Simulation summary

## Co2NiSi6 (P-3m1), at 8 GPa
MACE-MPA-0 (machine-learned potential) results
volume: 12.6 Å³ per atom

## TiAl2 (I4/mmm)
r²SCAN+D3(BJ) results
volume: 15.7 Å³ per atom
experiment: TiAl2 (Cmmm): volume = 16.09 Å³/atom (diffraction)

## InAl5As6 (Pmm2)
PET-MAD-S 1.6 (machine-learned potential) results
volume: 23.7 Å³ per atom

## rock-salt CsBr (Fm-3m, #225)
DFT-LDA results
volume: 43.5 Å³ per atom

## AlGa₃As₄ (Cm, #8)
GFN1-xTB (tight binding) results
volume: 23.4 Å³ per atom

## hexagonal close-packed Re
PET-OMAD-S (machine-learned potential) results
volume: 14.6 Å³ per atom
experiment: volume = 14.71 Å³/atom (diffraction)

## carobbiite (KF), -1% [001] uniaxial strain
r²SCAN+D3(BJ)-ATM results
volume: 18.4 Å³ per atom
experiment: unstrained KF (Fm-3m): volume = 19.11 Å³/atom (diffraction)

## Cd3BN3 (P4/mmm), +2% uniaxial strain along [100]
DFT (PBEsol) results
volume: 13.3 Å³ per atom

## CsAu₃O₂ (P-3m1, #164)
DFT (PBE) results
volume: 28.9 Å³ per atom

## Ce2SnPbO6 (R3)
DFT (PBE) results
volume: 17.4 Å³ per atom

## isoferroplatinum (Pt₃Fe)
PET-OMat-S (machine-learned potential) results
volume: 14.9 Å³ per atom
experiment: volume = 14.42 Å³/atom (diffraction)

## spinel Y2CdS4 (Fd-3m), at 1.5 GPa
r²SCAN+D3(BJ)-ATM results
volume: 24.6 Å³ per atom